* Hf3VP4 (P3m1): PBEsol+SOC magnetic moment 0.06 μB per atom
* Ag2ScSi2 (I4/mmm): GGA-PBEsol elastic modulus C33 197.3 GPa, elastic modulus C44 47.32 GPa, polycrystalline Poisson's ratio ν (Hill average) 0.337, aggregate compressional wave velocity VP 5.290 km/s, polycrystalline shear wave velocity 2.622 km/s, θD from elastic constants 340.7 K
* K3H2F (I4/mmm): HSE06 hybrid DFT lowest optical phonon frequency at Γ (imaginary shown as negative) 80.82 1/cm
* CdGa2GeAs4 (I-42m): GGA-PBEsol lowest optical phonon frequency at Γ (imaginary shown as negative) 55.67 1/cm
* CuAgBi (P63mc): vdW-DF3-opt2 mean atomic volume 21.0 Å³ per atom
* CdSnGePAs (P1): r2SCAN meta-GGA density of states within about 0.4 eV of the Fermi energy 0.080 states/eV per atom
* SnFe4Y2Si3 (Amm2): PET-OMat-S (machine-learned potential) mean atomic volume 16.2 Å³ per atom
* MgZnO2 (P4/nmm), at 4.5 GPa: HSE06 hybrid DFT calculated direct band gap 4.864 eV; vs observed: MgZnO2 (alloy, P63mc): band gap 4.5 eV (film)
* AlInBaGe2 (P3m1): WC density of states within about 0.2 eV of the Fermi energy 0.138 states/eV per atom
* pyrophyllite dehydroxylate (Al2Si4O11): HSE06+D3(BJ) mean atomic volume 12.7 Å³ per atom; vs observed: volume 13.02 Å³/atom (diffraction)
* C2HgN2S2 (P21/c), at the lattice parameters of C2HgN2Se2: HSE06+D3 (remark: without LO-TO splitting) highest phonon wavenumber at q = 0 (without LO–TO splitting) 2280 1/cm; vs observed: unstrained C2HgN2S2 (C2/m): highest zone-centre phonon 2112 cm⁻¹ (Raman spectroscopy)
* Ti3Zr3C4 (C2): r2SCAN meta-GGA ρ(300 K) 97.6 μΩ·cm
* VTi (Cmmm), at the lattice parameters of TiNb: r2SCAN-L density of states within about 0.2 eV of the Fermi energy 1.282 states/eV per atom, Fermi-surface average of vF 2.578 10⁵ m/s, degree of spin polarisation around EF -42.78 %, highest spin magnetic moment among all atomic sites 1.905 μB
* M'-yttrium orthotantalate, under biaxial strain of -0.5% in the (010) plane: r2SCAN meta-GGA calculated bandgap 4.59 eV; vs observed: YTaO4 (P2/c): optical gap 5.1 eV (at an unstated temperature, from absorption and luminescence, on a powder)
* Ag4TeSe (P21): GGA-PBEsol Hill shear modulus 15.21 GPa, E_VRH 42.44 GPa, frequency of the highest optical mode at Γ in the computed cell 187.5 1/cm, mixing enthalpy with respect to P212121 Ag2Te and P212121 Ag2Se 3.898 meV atom⁻¹, polycrystalline Poisson's ratio ν (Hill average) 0.395, aggregate compressional wave velocity VP 3.195 km/s
* TiSi2C3 (P3m1), uniaxially strained by -1% along [0001]: HSE06 hybrid DFT calculated bandgap 2.08 eV
* AlBAs2 (P-4m2), under biaxial strain of -1.5% in the (001) plane: HSE06 hybrid DFT calculated bandgap 1.06 eV
* LiHTe (P21/m): GGA-PBEsol (remark: doubtful) mean electronic dielectric constant ε∞ 6.425, direction-averaged n(0) 2.535
* Al2InPAs2 (I-4m2): HSE06 hybrid DFT calculated direct band gap 2.062 eV
* CuTiZr4 (P4/mmm): GGA-PBEsol calculated bandgap 0.00 eV
* PtRu2Nb (P4/mmm), shear strain of +1.12% between the [100] and [001] directions: r2SCAN meta-GGA (remark: without LO-TO splitting) highest phonon wavenumber at q = 0 (without LO–TO splitting) 208 1/cm
* SnSi3 (P3m1), -3% uniaxial deformation along [0001], cell otherwise fixed: PET-OMat-S (machine-learned potential) E(ε) − E(0) 10.82 meV atom⁻¹, σ (uniaxial, tension positive) -4.959 GPa
* Zn2AuNiSr (Cmcm): DFT-LDA mean atomic volume 18.1 Å³ per atom
* monoclinic nickel diphosphide: PET-OMAD-S (machine-learned potential) mean atomic volume 14.3 Å³ per atom; vs observed: volume 14.50 Å³/atom (diffraction)
* In3Cd3P3Se2S (Cm), P = 1.5 GPa: r2SCAN meta-GGA (remark: without LO-TO splitting) highest phonon wavenumber at q = 0 (without LO–TO splitting) 353 1/cm
* Na3LiSr2O4 (Cm), +1% biaxial strain in the (100) plane: HSE06 hybrid DFT calculated bandgap 4.37 eV
* lithium hexafluorotitanate (P-31m): TASK (remark: doubtful) harmonic mean of the directional hole effective masses 2.436 m₀
* Ga2Na2STe3 (P3m1): rVV10 mean atomic volume 32.1 Å³ per atom
* Be2Zn4S2TeSe3 (C2): PET-MAD-S 1.6 (machine-learned potential) mean atomic volume 20.6 Å³ per atom
* Ti2RhNi (P4/mmm): PET-OMat-S (machine-learned potential) mean atomic volume 14.3 Å³ per atom
* Ga4Zr3HfSb4 (I4mm): PET-MAD-S 1.6 (machine-learned potential) elastic modulus C44 42.80 GPa, polycrystalline Poisson's ratio ν (Hill average) 0.266, aggregate compressional wave velocity VP 4.265 km/s, polycrystalline shear wave velocity 2.409 km/s, θD from elastic constants 286.8 K
* Sr4GeSe5 (I4): HSE06 hybrid DFT calculated bandgap 3.09 eV